DFT results

Formula & Space group & measured & Theory & Remark & Bulk modulus [GPa] \\
\hline
zinc-blende AlAs & F-43m & bulk modulus = 78.1 GPa & r2SCAN+rVV10 & - & 78 \\
B20 cobalt monosilicide & P2₁3 & bulk modulus = 207 GPa & LDA & - & 256 \\
cubic K₂Zn(CN)₄ (potassium tetracyanozincate) & Fd3̄m & - & r²SCAN & - & 18 \\
hauerite (MnS2) & Pa-3 & bulk modulus = 76 GPa (hauerite, static compression) & r2SCAN+D3 & D3 may have made this false & 68 \\
hcp thallium & - & bulk modulus = 35.9 GPa (hcp) & OFR2 & - & 35 \\
pyrite-type platinum diarsenide & - & bulk modulus = 224 GPa (cubic pyrite, powder, synchrotron X-ray diffraction in diamond anvil cell) & PBE0 & - & 162 \\
AlSb & F-43m & bulk modulus = 59.4 GPa (300 K) & PET-OMat, Reuss's bound at 300 K, on a structure that the potential relaxed and DFT didn't & - & 48 \\
zinc-blende GaSb & F-43m & bulk modulus = 56.35 GPa (298 K, ultrasonic wave velocities) & HSEsol & - & 58 \\